rhombohedral Na4Mn3PaSe8 (space group R-3m, no. 166) by DFT (r2SCAN) => Drude plasma frequency 1.10 eV, v_F,rms 2.42 ×10⁵ m/s, resistivity–mean free path product (ρλ) 109 ×10⁻¹⁶ Ω m², lowest free-carrier plasma energy 0.41 eV, maximum plasma energy ħω_p 1.31 eV, ρλ product along the best axis 78.6 ×10⁻¹⁶ Ω m²
Ta4Nb4Ru (space group I4/mmm) by DFT (r2SCAN) => Drude plasma frequency 5.58 eV, v_F,rms 4.55 ×10⁵ m/s, resistivity–mean free path product (ρλ) 8.24 ×10⁻¹⁶ Ω m², lowest free-carrier plasma energy 4.66 eV, maximum plasma energy ħω_p 7.07 eV, ρλ product along the best axis 5.07 ×10⁻¹⁶ Ω m²
hexagonal ordered Ta0.25Nb0.75Te2 (space group P-6m2, no. 187) by r2SCAN+rVV10 => Drude plasma frequency 1.67 eV, v_F,rms 2.53 ×10⁵ m/s, resistivity–mean free path product (ρλ) 47.6 ×10⁻¹⁶ Ω m², lowest free-carrier plasma energy 0.38 eV, maximum plasma energy ħω_p 2.03 eV, ρλ product along the best axis 32.4 ×10⁻¹⁶ Ω m²
tetragonal Ca2AgAu7 (space group P-4m2, no. 115) by DFT (r2SCAN) => Drude plasma frequency 4.78 eV, v_F,rms 6.90 ×10⁵ m/s, resistivity–mean free path product (ρλ) 17.0 ×10⁻¹⁶ Ω m², lowest free-carrier plasma energy 4.15 eV, maximum plasma energy ħω_p 5.84 eV, ρλ product along the best axis 10.6 ×10⁻¹⁶ Ω m²
monoclinic iridium ditelluride (space group C2/m, no. 12) by DFT (r2SCAN) => Drude plasma frequency 2.09 eV, v_F,rms 4.84 ×10⁵ m/s, resistivity–mean free path product (ρλ) 57.4 ×10⁻¹⁶ Ω m², lowest free-carrier plasma energy 1.27 eV, maximum plasma energy ħω_p 2.46 eV, ρλ product along the best axis 44.3 ×10⁻¹⁶ Ω m² [experiment: IrTe2 (P-3m1): plasma energy 4.84 eV (roughly, in the basal plane, at 300 K, by optical reflectance, on a single crystal)]
cubic La6CBi2 (space group Fm-3m, no. 225) by r2SCAN+rVV10 => Drude plasma frequency 3.34 eV, v_F,rms 3.72 ×10⁵ m/s, resistivity–mean free path product (ρλ) 18.5 ×10⁻¹⁶ Ω m²
tetragonal Mg3CrRh4 (space group P4/mmm, no. 123) by DFT (r2SCAN) => Drude plasma frequency 4.63 eV, v_F,rms 5.06 ×10⁵ m/s, resistivity–mean free path product (ρλ) 12.2 ×10⁻¹⁶ Ω m², lowest free-carrier plasma energy 4.12 eV, maximum plasma energy ħω_p 4.86 eV, ρλ product along the best axis 11.0 ×10⁻¹⁶ Ω m²
PdCu4Au3 (space group Pmma) by DFT (r2SCAN) => Drude plasma frequency 6.81 eV, v_F,rms 9.85 ×10⁵ m/s, resistivity–mean free path product (ρλ) 10.7 ×10⁻¹⁶ Ω m², lowest free-carrier plasma energy 6.06 eV, maximum plasma energy ħω_p 7.19 eV, ρλ product along the best axis 9.68 ×10⁻¹⁶ Ω m²